Simulation summary

[r2SCAN+rVV10] V2GaN (P6_3/mmc, hexagonal): magnetic moment per atom = 0.00 μB/atom
[hybrid DFT (HSE06)] Y3GaN2 (P6_3/mmc, hexagonal): magnetic moment per atom = 0.00 μB/atom
[DFT (r2SCAN)] Pt3Sb (I4/mmm, tetragonal): magnetic moment per atom = 0.00 μB/atom
[r2SCAN+rVV10] RbSc3Se4 (P63/mmc): magnetic moment per atom = 0.00 μB/atom
[DFT (r2SCAN)] Ir5Ge7 (I4mm): magnetic moment per atom = 0.00 μB/atom
[DFT (r2SCAN)] Hf2AlSi2 (Immm, orthorhombic): magnetic moment per atom = 0.00 μB/atom
[r2SCAN+rVV10] AgSbS (Pnma, orthorhombic): magnetic moment per atom = 0.00 μB/atom
[MS2] TiWTc2 (Fm-3m, cubic): magnetic moment per atom = 0.00 μB/atom
[r2SCAN+U+rVV10] Sr12Mn6O23 (P-1, triclinic): magnetic moment per atom = 0.00 μB/atom
[hybrid DFT (HSE06)] MgSiAsP (Cc, monoclinic): magnetic moment per atom = 0.00 μB/atom
[DFT-LDA] Ta2Te (P4/nmm, tetragonal): magnetic moment per atom = 0.00 μB/atom
[DFT (r2SCAN)] Co2TiSn (P4/mmm, tetragonal): magnetic moment per atom = 0.00 μB/atom; vs experimental value: Co2TiSn (L2_1 Heusler, Fm-3m): saturation moment per atom = 0.4925 μB (5 K, SQUID magnetometry)
[r2SCAN+rVV10] InAlSb2 (P-4m2): magnetic moment per atom = 0.00 μB/atom
[r2SCAN+D4] Ce2SiBr2 (R-3m, rhombohedral) (remark: the magnetic order is undecided): magnetic moment per atom = 0.00 μB/atom
[DFT (r2SCAN)] RbY3O5 (Pnma, orthorhombic): magnetic moment per atom = 0.00 μB/atom
[r2SCAN+rVV10] NbGaSi (Cmcm, orthorhombic): magnetic moment per atom = 0.00 μB/atom
[r2SCAN+rVV10] Na2CN2 (disodium cyanamide) (C2/m, monoclinic): magnetic moment per atom = 0.00 μB/atom
[hybrid DFT (HSE06)] CrV2O5 (C2/c, monoclinic): magnetic moment per atom = 0.00 μB/atom
[DFT (r2SCAN)] Bi15Sc16RuS48 (R3, rhombohedral) (remark: the magnetic order is undecided): magnetic moment per atom = 0.06 μB/atom
[r2SCAN+rVV10] PdSnS (P213): magnetic moment per atom = 0.00 μB/atom
[DFT (PBEsol)] CaPtCu (Imma, orthorhombic): magnetic moment per atom = 0.00 μB/atom
[DFT (r2SCAN)] Ba2Cu5Si4 (C2/m, monoclinic): magnetic moment per atom = 0.00 μB/atom
[DFT (r2SCAN)] Cu3Ga (Pm-3m, cubic): magnetic moment per atom = 0.00 μB/atom
[DFT (r2SCAN)] SrPr2O4 (Pnma) (remark: 4f moments left out): magnetic moment per atom = 0.00 μB/atom